## zinc-blende CdS (F-43m)
PBE+D3(BJ) results
energy of formation: -0.68 eV/atom
measured: formation enthalpy = -148 kJ/mol, or -0.765 eV per atom (give or take 0.022, at 298 K, by oxide melt solution calorimetry)

## MnFeAs (P4/nmm)
DFT-PBEsol results
energy of formation: -0.22 eV/atom

## LiCaLaHf3O9 (P3m1)
MACE-MPA-0 (machine-learned potential) results
energy of formation: -3.40 eV/atom

## Ti3Cu2Ru (Pmmn)
DFT (LDA) results
energy of formation: -0.19 eV/atom

## defect chalcopyrite ZnGa2Se4 (I-4)
PET-OMAD-S (machine-learned potential) results
energy of formation: -0.62 eV/atom

## InAu3O2 (Pmma)
PBEsol+D3(BJ) results
remark: doubtful: it includes the strain energy of another functional's geometry
energy of formation: 0.01 eV/atom

## SnSiO4 (P-3m1)
MACE-MPA-0+D3(BJ) (machine-learned potential) results
energy of formation: -2.00 eV/atom

## Ca2TeO5 (C2/c)
LAK results
remark: doubtful: it includes the strain energy of another functional's geometry
energy of formation: -2.43 eV/atom